Simulation summary

Within HSE06, monoclinic indium disilicate (space group C2/m, #12) (-0.8% uniaxial strain along [001]) is found to have a cell volume per atom of 12.0 Å3/atom. Experiment gives unstrained In2Si2O7 (C2/m) a volume of 11.89 Å³/atom (300 K, diffraction). trigonal magnesium orthosilicate (space group P3̄m1, #164) (-2.4% biaxial strain in the (0001) plane, other dimensions held) was studied in r2SCAN, where its calculated bandgap energy equals 5.95 eV. In experiments on unstrained Mg2SiO4 (forsterite, olivine, Pnma), the band gap is 8.8 eV (approximate).